ordered Ta0.5Nb0.5RuCo in No. 44 / r²SCAN+rVV10 / atomic volume: 13.8 A^3/atom
Sn4S3Se in Amm2, at 1.5 GPa / hybrid DFT (HSE06) / theoretical minimum vertical band gap: 0.928 eV; vs observed: SnS0.75Se0.25 (alloy, orthorhombic, Pnma): smallest direct gap = 1.2 eV (film, UV-Vis transmission)
Pb3Hg3S2Se4 in No. 8 / DFT-LDA / m_h* (harmonic average over directions): 0.520 m_e
ordered MnCo2Si0.5Ge0.5 in No. 123 / MACE-MPA-0 (machine-learned potential) / bulk modulus: 194 GPa
MgCu2F6 in No. 162 / mTASK / density of states within about 0.2 eV of the Fermi energy: 1.074 states/eV per atom / electron spin polarization in an energy window around E_F: -100 % / maximum site-projected spin moment: 0.778 Bohr magnetons
C4S6 in P21/c, at 6 GPa / r²SCAN+D3(BJ) / m_h* (harmonic average over directions): 0.791 m_e
LaCoGe in No. 129, on the lattice of LaCoSi / DFT (PBEsol) / density of states within about 0.2 eV of the Fermi energy: 0.602 states/eV per atom / electron spin polarization in an energy window around E_F: 38.39 % / maximum site-projected spin moment: 0.262 Bohr magnetons
Pt4Zr4CN in C2/m, on the lattice of Hf4Zr4CN / DFT (r2SCAN) / density of states within about 0.2 eV of the Fermi energy: 0.808 states/eV per atom